- FeGa2SiO6 (space group P-1): DFT (PBE) net magnetic moment μ 0.00 Bohr magnetons per atom
- orthorhombic Sc₄Be₅Si₃ (space group Pmm2, no. 25): DFT (PBE) net magnetic moment μ 0.00 Bohr magnetons per atom
- Li2MgS2 (space group Pna21): r2SCAN meta-GGA net magnetic moment μ 0.00 Bohr magnetons per atom
- orthorhombic Ni₂Al (space group Pnma, no. 62): r2SCAN meta-GGA net magnetic moment μ 0.00 Bohr magnetons per atom
- monoclinic Cu₂NiCrO₄ (space group P2/m, no. 10): r2SCAN+U net magnetic moment μ 0.50 Bohr magnetons per atom
- Rb5Pd2Cl9 (space group C2/m): r2SCAN meta-GGA net magnetic moment μ 0.00 Bohr magnetons per atom
- orthorhombic MnFeBr₄ (space group P2₁2₁2, no. 18): r2SCAN+U+rVV10 net magnetic moment μ 0.00 Bohr magnetons per atom
- monoclinic ordered ZrI₁.₂₅Br₀.₇₅ (space group Cm, no. 8): HSEsol net magnetic moment μ 0.00 Bohr magnetons per atom
- Sc3Ni3Ga2Si (space group P-62m): r2SCAN meta-GGA net magnetic moment μ 0.00 Bohr magnetons per atom
- monoclinic La₂IrO₆ (space group P2/c, no. 13): r2SCAN meta-GGA net magnetic moment μ 0.00 Bohr magnetons per atom
- rhombohedral Pt₉B (space group R3m, no. 160): r2SCAN meta-GGA net magnetic moment μ 0.00 Bohr magnetons per atom
- trigonal Eu₂H₂O (space group P3̄m1, no. 164): r2SCAN meta-GGA net magnetic moment μ 2.80 Bohr magnetons per atom
- orthorhombic Ag₂SrGeSe₄ (space group I222, no. 23): DFT (PBE) net magnetic moment μ 0.00 Bohr magnetons per atom
- hexagonal MgS (space group P6₃/mmc, no. 194): r2SCAN+rVV10 net magnetic moment μ 0.00 Bohr magnetons per atom
- half-Heusler MnPtSb: DFT (PBE) net magnetic moment μ 1.34 Bohr magnetons per atom [measured: saturation moment per atom = 1.36 μB (polycrystal, 100 K, magnetometry)]
- triclinic RbInGe₂Te₆ (space group P1, no. 1): r2SCAN+rVV10 net magnetic moment μ 0.00 Bohr magnetons per atom
- rhombohedral CsCa₂InBr₆ (space group R3, no. 146): r2SCAN+rVV10 net magnetic moment μ 0.00 Bohr magnetons per atom
- trigonal Ga₂HfSe₄ (space group P3m1, no. 156): r2SCAN meta-GGA net magnetic moment μ 0.00 Bohr magnetons per atom
- V5OsSi2 (space group P-4m2): r2SCAN meta-GGA net magnetic moment μ 0.00 Bohr magnetons per atom
- monoclinic Li₂Co₂(PO₄)(P₂O₇) (space group Cm, no. 8): r2SCAN+U net magnetic moment μ 0.00 Bohr magnetons per atom
- tetragonal Rb₂PdH₄ (space group P4₂/mnm, no. 136): DFT (PBE) net magnetic moment μ 0.00 Bohr magnetons per atom
- YNiB4 (space group I4/mmm): r2SCAN meta-GGA net magnetic moment μ 0.00 Bohr magnetons per atom
- W3As2O12 (space group P31m): r2SCAN meta-GGA net magnetic moment μ 0.00 Bohr magnetons per atom
- cubic SrCl (space group Fm3̄m, no. 225): DFT (PBE) net magnetic moment μ 0.00 Bohr magnetons per atom
- monoclinic Na₃LaAl₂P₄ (space group P2/m, no. 10): r2SCAN meta-GGA net magnetic moment μ 0.00 Bohr magnetons per atom
- hexagonal LuNi₂H₆ (space group P6/mmm, no. 191): r2SCAN meta-GGA net magnetic moment μ 0.00 Bohr magnetons per atom
- Ta4Co5Si3 (space group C2/m): r2SCAN meta-GGA net magnetic moment μ 0.00 Bohr magnetons per atom
- tetragonal TlAg₂BaTe₄ (space group I4mm, no. 107): r2SCAN+rVV10 net magnetic moment μ 0.00 Bohr magnetons per atom
- cubic Th₃Pd₃Bi₄ (space group I4̄3d, no. 220): DFT (PBE) net magnetic moment μ 0.00 Bohr magnetons per atom
- cubic Ta₃Mn₈Al₅ (space group Pm3̄m, no. 221): r2SCAN meta-GGA net magnetic moment μ 1.33 Bohr magnetons per atom
- cubic LaRh (space group Fm3̄m, no. 225): DFT (PBE) net magnetic moment μ 0.00 Bohr magnetons per atom
- tetragonal Sc₂TiIr₅B₂ (space group P4/mbm, no. 127): r2SCAN meta-GGA net magnetic moment μ 0.00 Bohr magnetons per atom